crystal; symmetry; expt.; theory; remark; result
C40 vanadium disilicide; #181; -; r²SCAN; the magnetic order is undecided; "site magnetic moment (max.) 0.18 μ_B; μ_0M_s 0.06 T; abs((N_↑ − N_↓)/(N_↑ + N_↓)) at E_F 16 %; energy of the lowest non-ferromagnetic order relative to the ferromagnetic state 1 meV per magnetic atom"
ZrNi4As2; P42/mnm; -; r²SCAN; -; "site magnetic moment (max.) 0.13 μ_B; μ_0M_s 0.07 T; abs((N_↑ − N_↓)/(N_↑ + N_↓)) at E_F 9 %; energy of the lowest non-ferromagnetic order relative to the ferromagnetic state 1 meV per magnetic atom"
monoclinic Gd(OH)2Cl·H2O; #11; -; r2SCAN+rVV10; -; "site magnetic moment (max.) 6.88 μ_B; μ_0M_s 0.00 T; energy of the lowest non-ferromagnetic order relative to the ferromagnetic state -1 meV per magnetic atom"
BeMnF4; Pnma; -; r2SCAN+U; the magnetic order is undecided; "site magnetic moment (max.) 4.20 μ_B; μ_0M_s 0.00 T; energy of the lowest non-ferromagnetic order relative to the ferromagnetic state 0.0 meV per magnetic atom"
tetragonal Li4CrMn2P3; #129; -; r²SCAN; -; "site magnetic moment (max.) 3.80 μ_B; μ_0M_s 0.00 T; abs((N_↑ − N_↓)/(N_↑ + N_↓)) at E_F 0.0 %; energy of the lowest non-ferromagnetic order relative to the ferromagnetic state -453 meV per magnetic atom"
orthorhombic NaCoS2; #33; -; r2SCAN+rVV10; -; "site magnetic moment (max.) 1.85 μ_B; μ_0M_s 0.00 T; abs((N_↑ − N_↓)/(N_↑ + N_↓)) at E_F 0.0 %; energy of the lowest non-ferromagnetic order relative to the ferromagnetic state -92.4 meV per magnetic atom"
Chevrel-phase KMo6S8; -; -; r²SCAN; -; "site magnetic moment (max.) 0.12 μ_B; μ_0M_s 0.05 T; abs((N_↑ − N_↓)/(N_↑ + N_↓)) at E_F 39 %; energy of the lowest non-ferromagnetic order relative to the ferromagnetic state 4 meV per magnetic atom"
orthorhombic dicalcium cuprate; #63; Ca2CuO3 (phase not stated): ordered moment 0.09 μB (for Cu, very low temperature); r²SCAN; -; "site magnetic moment (max.) 0.52 μ_B; μ_0M_s 0.00 T; energy of the lowest non-ferromagnetic order relative to the ferromagnetic state -112 meV per magnetic atom"
monoclinic LiGd2MoO6; #12; -; r²SCAN; -; "site magnetic moment (max.) 6.85 μ_B; μ_0M_s 0.00 T; energy of the lowest non-ferromagnetic order relative to the ferromagnetic state -3 meV per magnetic atom"
triclinic Mn3O(OH)5; #1; -; r2SCAN+U+rVV10; -; "site magnetic moment (max.) 4.23 μ_B; μ_0M_s 0.00 T; energy of the lowest non-ferromagnetic order relative to the ferromagnetic state -8 meV per magnetic atom"
monoclinic Cs2NiRhO6; #15; -; r2SCAN+U; -; "site magnetic moment (max.) 1.01 μ_B; μ_0M_s 0.00 T; energy of the lowest non-ferromagnetic order relative to the ferromagnetic state -21 meV per magnetic atom"
Ba2GdNbO6; I4/m; -; r²SCAN; the magnetic order is undecided; "site magnetic moment (max.) 6.84 μ_B; μ_0M_s 0.53 T; energy of the lowest non-ferromagnetic order relative to the ferromagnetic state 0.0 meV per magnetic atom"
GdO(OH); P21; -; r2SCAN+rVV10; -; "site magnetic moment (max.) 6.86 μ_B; μ_0M_s 0.00 T; energy of the lowest non-ferromagnetic order relative to the ferromagnetic state -5 meV per magnetic atom"
trigonal CaMnNi2P2; #164; -; r²SCAN; -; "site magnetic moment (max.) 3.65 μ_B; μ_0M_s 0.51 T; abs((N_↑ − N_↓)/(N_↑ + N_↓)) at E_F 19 %; energy of the lowest non-ferromagnetic order relative to the ferromagnetic state 8 meV per magnetic atom"
monoclinic manganese(II) metavanadate; #5; -; r2SCAN+U; the magnetic order is undecided; "site magnetic moment (max.) 3.95 μ_B; μ_0M_s 0.28 T; energy of the lowest non-ferromagnetic order relative to the ferromagnetic state 0.0 meV per magnetic atom"
cubic Gd2O; #224; -; r²SCAN; -; "site magnetic moment (max.) 7.01 μ_B; μ_0M_s 0.00 T; abs((N_↑ − N_↓)/(N_↑ + N_↓)) at E_F 0.0 %; energy of the lowest non-ferromagnetic order relative to the ferromagnetic state -52.4 meV per magnetic atom"
LiV3O6; Pnnm; -; r²SCAN; -; "site magnetic moment (max.) 1.11 μ_B; μ_0M_s 0.50 T; abs((N_↑ − N_↓)/(N_↑ + N_↓)) at E_F 100 %; energy of the lowest non-ferromagnetic order relative to the ferromagnetic state 97 meV per magnetic atom"
tetragonal LaNiO3; #140; -; r2SCAN+U; -; "site magnetic moment (max.) 1.19 μ_B; μ_0M_s 0.21 T; abs((N_↑ − N_↓)/(N_↑ + N_↓)) at E_F 100 %; energy of the lowest non-ferromagnetic order relative to the ferromagnetic state 64 meV per magnetic atom"
orthorhombic EuMg2Pd; #63; -; PBE; -; "site magnetic moment (max.) 6.76 μ_B; μ_0M_s 0.87 T; abs((N_↑ − N_↓)/(N_↑ + N_↓)) at E_F 23 %; energy of the lowest non-ferromagnetic order relative to the ferromagnetic state -3 meV per magnetic atom"
Fe2NBr; Pna21; -; r2SCAN+rVV10; -; "site magnetic moment (max.) 2.91 μ_B; μ_0M_s 0.00 T; energy of the lowest non-ferromagnetic order relative to the ferromagnetic state -330 meV per magnetic atom"
tetragonal vanadyl molybdate; #85; ordered moment 0.41 μB (for V, 2 K, neutron powder diffraction); r2SCAN+U+rVV10; -; "site magnetic moment (max.) 0.67 μ_B; μ_0M_s 0.00 T; energy of the lowest non-ferromagnetic order relative to the ferromagnetic state -8 meV per magnetic atom"
orthorhombic Y2MnCrO7; #74; -; HSE06; -; "site magnetic moment (max.) 2.70 μ_B; μ_0M_s 0.48 T; energy of the lowest non-ferromagnetic order relative to the ferromagnetic state 7 meV per magnetic atom"
double perovskite La2MnCrO6; -; -; r2SCAN+U; -; "site magnetic moment (max.) 3.26 μ_B; μ_0M_s 0.00 T; energy of the lowest non-ferromagnetic order relative to the ferromagnetic state -17 meV per magnetic atom"
tetragonal Li2MnSnO4; #119; -; r2SCAN+U; -; "site magnetic moment (max.) 4.17 μ_B; μ_0M_s 0.00 T; energy of the lowest non-ferromagnetic order relative to the ferromagnetic state -37 meV per magnetic atom"
monoclinic Ni9O10; #12; -; r2SCAN+U; the magnetic order is undecided; "site magnetic moment (max.) 1.69 μ_B; μ_0M_s 0.00 T; abs((N_↑ − N_↓)/(N_↑ + N_↓)) at E_F 100 %; energy of the lowest non-ferromagnetic order relative to the ferromagnetic state -53 meV per magnetic atom"
rhombohedral LiFe2AsO6; #146; -; r2SCAN+U; -; "site magnetic moment (max.) 3.93 μ_B; μ_0M_s 0.00 T; energy of the lowest non-ferromagnetic order relative to the ferromagnetic state -95 meV per magnetic atom"
monoclinic Fe3NiAs4; #11; -; r²SCAN; -; "site magnetic moment (max.) 1.71 μ_B; μ_0M_s 0.44 T"
cubic Fe7InN2; #225; -; r²SCAN; -; "site magnetic moment (max.) 3.21 μ_B; μ_0M_s 1.80 T; abs((N_↑ − N_↓)/(N_↑ + N_↓)) at E_F 79 %"
EuGdLuO4; Cmc21; -; r²SCAN; -; "site magnetic moment (max.) 6.84 μ_B; μ_0M_s 0.00 T; energy of the lowest non-ferromagnetic order relative to the ferromagnetic state -3 meV per magnetic atom"
rhombohedral ZnFe2Cr3O8; #166; -; r²SCAN; -; "site magnetic moment (max.) 3.47 μ_B; μ_0M_s 0.00 T; abs((N_↑ − N_↓)/(N_↑ + N_↓)) at E_F 100 %; energy of the lowest non-ferromagnetic order relative to the ferromagnetic state -107 meV per magnetic atom"
hexagonal ScMoF6; #174; -; r²SCAN; -; "site magnetic moment (max.) 1.45 μ_B; μ_0M_s 0.00 T; energy of the lowest non-ferromagnetic order relative to the ferromagnetic state -145 meV per magnetic atom"
monoclinic TiWCl6; #5; -; r2SCAN+U; -; "site magnetic moment (max.) 1.91 μ_B; μ_0M_s 0.00 T"